DFT results

* Sr2FeIr4Ge3 (strontium iron iridium germanide) [P-4m2], uniaxially strained by +1.5% along [110], zero transverse strain: MGGAC density of states N(E) averaged over approximately EF ± 0.2 eV 0.482 states/eV per atom, degree of spin polarisation around EF -31.44 %, maximum site-projected spin moment 3.269 μB
* Hf-Ta-Al compound HfTaAl [P6_3/mmc]: GGA-PBEsol mean atomic volume 18 Å³ per atom
* Cu2CdGeS2Te2 [Fmm2], uniaxial [001] strain of +0.75%: GGA-PBEsol energy relative to the unstrained structure 0.150 meV/atom, axial stress under uniaxial loading (tensile positive) 0.306 GPa
* Cu5AgSe (copper silver selenide) [P4/mmm]: SevenNet-0 (machine-learned potential) ΔHf 0.1 eV/atom
* Zr-Ni-Au compound Zr2NiAu [Pmc2_1]: optB88-vdW calculated VBM–CBM gap 0.0 eV
* FeO4 (iron oxide) [I-42m], constrained to the RuO4 lattice: HSE06+D3 C33 8.37 GPa, C44 3.06 GPa, Voigt-Reuss-Hill Poisson ratio ν_VRH 0.260
* Au-Cu-In-Sn compound AuCu2InSn4 [P-3m1]: HSE density of states N(E) averaged over approximately EF ± 0.2 eV 0.374 states/eV per atom
* wolframite-type MnMoO4, under biaxial strain of -1.5% in the (001) plane: MACE-MPA-0 (machine-learned potential) mean atomic volume 12 Å³ per atom [experiment: unstrained MnMoO4 (C2/m): volume 14.23 Å³/atom (diffraction)]
* HgS (mercury sulfide) [P3m1]: HSE calculated lowest direct bandgap 0.369 eV [experiment: HgS (red, P3121): band gap 2.07 eV]
* ScCo2NbO6 (scandium cobalt niobium oxide) [R3]: PBE+U maximum site-projected spin moment 2.710 μB
* RbKPb2As2 (rubidium potassium lead arsenide) [P3m1]: GGA-PBEsol (remark: doubtful) static dielectric constant ε0 15
* CClN [Pmmn], at a pressure of 1.5 GPa: r²SCAN+D3(BJ) mean atomic volume 17 Å³ per atom [experiment: CClN (Pmmn) at ambient pressure: volume 21.63 Å³/atom (diffraction)]
* AuInS2 (gold indium sulfide) [P4_2/m], under biaxial strain of +1% in the (001) plane, other dimensions fixed: CHGNet 0.3.0 (machine-learned potential) energy relative to the unstrained structure 0.191 meV/atom, average of the two in-plane principal stresses (tension taken as positive) 0.096 GPa
* LiIrSi2O6 [R3]: r²SCAN density 6.813 g/cc, mean nearest-neighbour distance 1.795 Å, lattice parameter a 4.852 Å, lattice constant c 12.60 Å, avg. NN distance at the Si site (6 neighbors) 1.835 Å
* AgAlTiSe4 (silver aluminum titanium selenide) [I-4]: PBEsol+DMFT largest persistent d-electron local moment in the paramagnet 0.000 μB, highest instantaneous on-site magnetic moment of the d electrons 1.485 μB
* Hf3Co6B3Si2Ge [Fmm2], -2.25% biaxial strain in the (001) plane: r²SCAN density of states N(E) averaged over approximately EF ± 0.4 eV 0.443 states/eV per atom, energy relative to the unstrained structure 15.78 meV/atom, average of the two in-plane principal stresses (tension taken as positive) -9.882 GPa
* Mg3NbN3 (magnesium niobium nitride) [Cmcm]: HSE me* 0.05 m_e
* CuAuBi2Te6 [Cm], +0.8% uniaxial strain along [001]: HSE d_max from Cu to its first coordination shell 2.626 Å, average Poisson strain -0.265 %
* C3F6 [P-1], at 2 GPa: HSE06+D3(BJ) calculated VBM–CBM gap 6.6 eV
* Na2RuBr6 [R-3]: PBEsol+SOC maximum site-projected spin moment 1.321 μB, magnitude of the largest atomic orbital magnetic moment 0.247 μB
* RbZnInCl6 (rubidium zinc indium chloride) [P312]: DD-r²SCANH calculated VBM–CBM gap 7.1 eV
* Hf-Mn-Rh-Ir compound HfMnRhIr [P-42m]: r²SCAN calculated VBM–CBM gap 0.0 eV
* Bi2HfN2S2 [I4/mmm]: GGA-PBEsol density 8.950 g/cc, mean nearest-neighbour distance 2.405 Å, lattice parameter a 4.178 Å, lattice constant c 14.64 Å, avg. NN distance at the Bi site (14 neighbors) 3.086 Å
* Ta-W-Mo compound TaW6Mo [P4/mmm]: GGA-PBEsol (remark: without LO-TO splitting) highest-frequency Γ mode without LO–TO splitting 236 cm-1
* β-WB, uniaxial [010] strain of -1.6%: HISS+SOC calculated VBM–CBM gap 0.0 eV [experiment: unstrained WB (β, orthorhombic Bf CrB-type, Cmcm): band gap 0 eV (metallic, no gap)]
* rock-salt HgSe [Fm-3m]: DFT-LDA density of states N(E) averaged over approximately EF ± 0.2 eV 0.500 states/eV per atom, ⟨vF⟩ 7.251 10⁵ m/s
* delafossite CuAlO2 [R-3m], uniaxial [0001] strain of -2%: DFT-LDA calculated VBM–CBM gap 2.4 eV
* hieratite (K2SiF6): PET-MAD-S 1.6 (machine-learned potential) mean atomic volume 14 Å³ per atom [experiment: volume 14.47 Å³/atom (diffraction)]
* Fe-Co-Al compound Fe4CoAl5 [P4/mmm]: GGA-PBEsol ΔHf -0.4 eV/atom
* PdCrO4 (palladium chromium oxide) [Cmmm], UUD spin structure: HSE maximum site-projected spin moment 1.947 μB
* Na3AsSe3 [R3c]: GGA-PBEsol reciprocal of the direction-averaged inverse hole effective mass 1.072 m_e
* LaIrAs (lanthanum iridium arsenide) [I4_1md], uniaxial [100] strain of -1.5%: GGA-PBEsol energy relative to the unstrained structure 1.100 meV/atom, axial stress under uniaxial loading (tensile positive) -1.125 GPa